Q: What does DFT-LDA give for a 2D form of ordered Mg$_{0.5}$Cd$_{0.5}$Cl$_{2}$ (C2/m) (2 layers) (remark: doubtful: the cell isn't fully relaxed)?
A: The E$_{vac}$ − E$_{CBM}$ is 4.2 eV.

Task: estimate the r2SCAN+D4 result for the (11$\bar{2}$0) face of ordered Mg$_{0.5}$Cd$_{0.25}$Zn$_{0.25}$O (P3m1) (4.9 Å film).
Answer: E$_{vac}$ − E$_{CBM}$ 3.4 eV

Task: estimate the DFT-LDA result for a 2D form of Sb$_{2}$Se$_{2}$Te (R3m) (2 layers) (remark: doubtful).
Answer: E$_{vac}$ − E$_{CBM}$ 4.3 eV

Q: What does DFT-LDA give for a 2D form of GeSb$_{2}$Se$_{2}$Te$_{2}$ (R3m) (1 layer) (remark: doubtful)?
A: The E$_{vac}$ − E$_{CBM}$ is 5.3 eV.

Task: estimate the DFT-LDA result for the (11$\bar{2}$0) face of CdSnSb$_{2}$ (R3m) (4.7 Å film).
Answer: E$_{vac}$ − E$_{CBM}$ 4.3 eV

Q: What does DFT-LDA give for the (11-20) surface of AlBN2 (P3m1) (7.1 Å film)?
A: The E$_{vac}$ − E$_{CBM}$ is 2.8 eV.

In the lab, AgCl (Fm-3m) shows an electron affinity of 3 eV.
Task: estimate the HSE06@PBE result for the (110) face of rocksalt silver(I) chloride (Fm$\bar{3}$m) (15.4 Å film).
Answer: E$_{vac}$ − E$_{CBM}$ 4.2 eV

As measured, the (110) surface of ZnS (F-43m) has an electron affinity of 3.8 eV ((110) face, photoemission ionisation energy minus band gap).
Task: estimate the DFT (PBE) result for the (110) face of zincblende zinc sulphide (9.5 Å film).
Answer: E$_{vac}$ − E$_{CBM}$ 3.5 eV

Q: What does PBE+D3(BJ) give for a thin (110)-oriented layer of ordered Cd$_{0.5}$Zn$_{0.5}$Te (about 9 Å thick)?
A: The E$_{vac}$ − E$_{CBM}$ is 3.2 eV.

Task: estimate the revTPSS result for a 2D form of Bi$_{2}$SbAsS$_{3}$Te$_{3}$ (remark: doubtful).
Answer: E$_{vac}$ − E$_{CBM}$ 5.2 eV

Task: estimate the DFT-LDA result for the (001) face of rocksalt lithium chloride (Fm$\bar{3}$m) (10.1 Å film).
Answer: E$_{vac}$ − E$_{CBM}$ 1.3 eV

Q: What does PBE+D3(BJ) give for the (11$\bar{2}$0) face of CuPt-ordered InP$_{0.5}$As$_{0.5}$ (6.3 Å film)?
A: The E$_{vac}$ − E$_{CBM}$ is 4.5 eV.